[r2SCAN meta-GGA] BaMg4Si3 (P4/mmm): volume per atom = 22.8 Å^3/atom [experiment: volume = 22.90 Å³/atom (293 K, diffraction)]
[r2SCAN meta-GGA] monoclinic Ca₃MoO₆ (P2₁/c): volume per atom = 12.8 Å^3/atom
[r2SCAN meta-GGA] BaInAs (Pnma): volume per atom = 32.3 Å^3/atom
[HSE06+D3] cassiterite (tin dioxide): volume per atom = 11.8 Å^3/atom [experiment: volume = 11.91 Å³/atom (diffraction)]
[r2SCAN+rVV10] AlSbO3 (R-3): volume per atom = 13.9 Å^3/atom
[r2SCAN+rVV10] orthorhombic Hg₃BeS₄ (Pmn2₁): volume per atom = 22.1 Å^3/atom
[r2SCAN meta-GGA] monoclinic Zr₂NbC₂ (C2/m): volume per atom = 14.8 Å^3/atom
[r2SCAN meta-GGA] hexagonal Zr₁₁Sn (P6₃/mmc), no spin: volume per atom = 23.1 Å^3/atom
[r2SCAN+rVV10] tetragonal Cu₈Ge (I4/mmm): volume per atom = 11.7 Å^3/atom
[r2SCAN+rVV10] Sr3Sn4Bi (I4/mcm): volume per atom = 31.9 Å^3/atom
[r2SCAN meta-GGA] orthorhombic Ba₂CaPd₃O₆ (Fmmm): volume per atom = 15.8 Å^3/atom [experiment: volume = 15.55 Å³/atom (diffraction)]
[r2SCAN meta-GGA] rhombohedral Sc₂B (R3̄m): volume per atom = 19.9 Å^3/atom
[r2SCAN+rVV10] monoclinic Cu₂CdGeTe₂Se₂ (C2): volume per atom = 25.4 Å^3/atom
[r2SCAN meta-GGA] Y7Pd8PtBi8 (R3m): volume per atom = 24.9 Å^3/atom
[r2SCAN+rVV10] In32CAs28P4 (P2), no spin: volume per atom = 27.6 Å^3/atom
[r2SCANh] monoclinic TlCu₃Se₂ (C2/m): volume per atom = 19.8 Å^3/atom
[r2SCAN+rVV10] orthorhombic Cu₃InSb₂ (Cmcm): volume per atom = 18.6 Å^3/atom
[r2SCAN meta-GGA] orthorhombic strontium orthosilicate: volume per atom = 13.9 Å^3/atom
[r2SCAN+rVV10] triclinic RbH₂I₃O₉ (P1): volume per atom = 14.4 Å^3/atom [experiment: volume = 15.07 Å³/atom (293 K, diffraction)]
[r2SCAN+rVV10] Li2BaAu (R3m): volume per atom = 26.7 Å^3/atom
[r2SCAN+rVV10] orthorhombic CaMg₄Zn₂ (Cmmm): volume per atom = 22.2 Å^3/atom
[r2SCAN meta-GGA] trigonal Ni₁₅BeSi₂₄ (P3m1): volume per atom = 12.8 Å^3/atom
[r2SCAN meta-GGA] hexagonal Ag₃Au₃In (P6₃/m): volume per atom = 17.9 Å^3/atom
[r2SCAN+rVV10] BiScS3 (Pnma): volume per atom = 23.2 Å^3/atom